Simulation summary

Within PBE+U, Cu2Mn5Si4O14 (P-1) is found to have a V/N of 12 A^3/atom.
Within PBEsol, zinc-blende GaN (F-43m) (+2.4% biaxial strain in the (001) plane, other dimensions held) (remark: without LO-TO splitting) is found to have a highest-frequency Γ mode without LO–TO splitting of 498 1/cm. Measurements on unstrained GaN (F-43m) find a highest zone-centre phonon of 552 cm⁻¹.
PtS2 (P-3m1) was studied in LDA, where its arithmetic mean of the Voigt and Reuss shear moduli equals 63.46 GPa, its E_VRH equals 153.4 GPa, its C11 equals 265.9 GPa, its C12 equals 80.29 GPa, its C13 equals 47.58 GPa and its C33 equals 73.51 GPa.
Within PET-MAD-S 1.6+D3(BJ) (machine-learned potential), Hf₃TiS₄Se₄ (P3m1) is found to have a lowest q = 0 optical phonon frequency ν_opt (minus sign if imaginary) of 12.91 1/cm.